Crystal; Space group; Case; Functional; Calculated bandgap energy [eV]; measured
tetragonal TaPd₂Al; P4/mmm, #123; -; LDA; 0.0; -
orthorhombic ZrSi₂C₃; Pmm2, #25; -; MS-B86bl; 0.3; -
Hf3TiP4; P3m1; -; r2SCAN+rVV10; 0.0; -
orthorhombic WRu₃O₈; Immm, #71; -; optB88-vdW; 0.0; -
cubic RbSrMg₄; F4̄3m, #216; lattice fixed to that of BaSrMg₄; HSE06; 0.0; -
NaInSiF6; P312; -; r2SCAN0+SOC; 6.1; -
Ni4TeS3; Pm; +1.5% uniaxial strain along [100]; r2SCAN+rVV10; 0.0; -
tetragonal ZnCN₂; I4̄2d, #122; at 4 GPa; HSE06; 5.0; ZnCN2 (I-42d) at ambient pressure: band gap = 4.32 eV (indirect gap)
hexagonal Ni₃In₂Bi; P6/mmm, #191; -; PBEsol; 0.0; -
rhombohedral HgInSbSe; R3m, #160; lattice fixed to that of HgInAsSe; LDA; 0.0; -
cubic MgPd₂Ga; Fm3̄m, #225; -; HSE06; 0.0; -
trigonal CaAl₂C₂; P3̄m1, #164; -3.6% equibiaxial strain in (0001), other strain components zero; PBE0; 2.3; -
monoclinic Cs₂K₂Cd₄AsP₃; Cm, #8; -; HISS; 1.1; -
monoclinic TeS₂; C2, #5; under biaxial strain of +3.6% in the (100) plane; OFR2; 0.9; -
tetragonal LaC₂; I4/mmm, #139; lattice fixed to that of EuC₂; r2SCAN; 0.0; unstrained LaC2 (I4/mmm): band gap = 0 eV (a metal, no gap)
monoclinic PbGe₂Si₅; Cm, #8; -; HISS; 0.7; -